Simulation summary

monoclinic Pb₂O₃ in P2₁/c, No. 14, using the r²SCAN-relaxed structure / r2SCANh / calculated smallest direct gap: 2.13 eV
double perovskite Cs2NaFeCl6 in Fm-3m / DFT-HSE06 (remark: the highest polar mode's) / zone-center TO phonon frequency: 246 cm-1
Cs2CdSn3Se8 in P212121 / HSEsol / formation enthalpy: -0.75 eV atom⁻¹
olivine FeLiPO₄, after r2SCAN+U structural relaxation / DFT-HSE06 / calculated smallest direct gap: 4.18 eV
trigonal Bi₂Cs₃Br₉ in P3̄m1, No. 164, geometry: r2SCAN-rVV10 / PBE0 / calculated smallest direct gap: 3.80 eV; vs expt.: band gap = 2.56 eV (undoped)
cubic LiH in Fm3̄m, No. 225 / HSEsol / formation enthalpy: -0.48 eV atom⁻¹; vs expt.: formation enthalpy = -90.54 kJ/mol, or -0.4692 eV/atom (298.15 K)
orthorhombic VNa₃B₆O₁₃ in P2₁2₁2₁, No. 19, using the r²SCAN-relaxed structure / DFT-HSE06 / calculated bandgap energy: 5.16 eV
rocksalt CrN, using the r²SCAN-relaxed structure / r2SCAN with independent particles and HSE06's gap, where absorption reaches 1 per μm (remark: by direct transitions alone, 0.44 eV above the indirect gap) / calculated optical bandgap (Eg^opt): 1.91 eV
rocksalt PbSe / rev-vdW-DF2 / lattice parameter a: 6.165 Å; vs expt.: a = 6.127 Å (rock salt, 300 K, neutron powder diffraction)
jadarite LiNaHSiB₃O₈ / B3LYP / polycrystalline shear modulus G: 37.4 GPa / E (polycrystalline average): 91.5 GPa / ν (polycrystalline): 0.224 / C11: 126 GPa / C12: 24.2 GPa / C13: 10.6 GPa
tetragonal Au₂Zr in I4/mmm, No. 139 / B3LYP / local spin moment on Zr: 0.23 μB
C15 V₂Zr in Fd3̄m, No. 227 / BLYP / local spin moment on V: 0.00 μB
orthorhombic Nb₂NiO₆ in Pbcn, No. 60 / BLYP / local spin moment on Ni: 1.55 μB
cubic Mn₃Si in Fm3̄m, No. 225 / B3LYP / magnetic moment: 0.87 μB per atom
cubic ZnLi₂Ge in F4̄3m, No. 216 / optB86b-vdW / formation enthalpy: -0.34 eV atom⁻¹
Al₂MnO₄ spinel in Fd3̄m, No. 227 / revTPSS (remark: in its own antiferromagnetic order) / magnetic moment: 0.00 μB per atom
1T-CrTe₂ / HSE06+D3 (remark: D3 may have made this false) / formation enthalpy: -0.48 eV atom⁻¹
rutile IrO₂ / SCAN / lattice parameter a: 4.479 Å / lattice parameter c: 3.156 Å; vs expt.: a = 4.498 Å (powder, X-ray diffraction)
C54 TiSi₂ in Fddd, No. 70 / OFR2 / cell volume per atom: 13.9 A^3/atom; vs expt.: volume = 14.14 Å³/atom (diffraction)
zincblende AlSb / DFT-r2SCAN / polycrystalline shear modulus G: 32.6 GPa / E (polycrystalline average): 81.8 GPa / ν (polycrystalline): 0.255 / C11: 86.2 GPa / C12: 40.5 GPa / C13: 40.5 GPa; vs expt.: shear modulus = 31.9 GPa, Young's modulus = 83 GPa (polycrystal, 298 K), Poisson's ratio = 0.33 (zincblende), C11 = 87.69 GPa (zinc blende, 300 K), C12 = 43.41 GPa (single crystal, 298 K)
tetragonal AuHf in P4/nmm, No. 129 / AM05 / formation enthalpy: -0.57 eV atom⁻¹
monoclinic CdBi₂S₄ in C2/m, No. 12 / DFT-PBE / lattice parameter a: 13.311 Å / b-axis length: 4.028 Å / lattice parameter c: 14.952 Å / β angle: 116.02 °; vs expt.: a = 13.12, b = 3.986, c = 14.623 Å (single crystal, 296.2 K, single-crystal X-ray diffraction, on the paper's own axes)
orthorhombic Ru₂Si₃ / DFT-HSE06 / calculated bandgap energy: 1.09 eV; vs expt.: band gap = 0.7 eV (low-temperature, thermal gap, approximate)
akimotoite (MgSiO₃) in R3̄, No. 148 / BLYP / bulk elastic modulus: 181 GPa; vs expt.: bulk modulus = 219 GPa (single crystal, high-pressure single-crystal X-ray diffraction)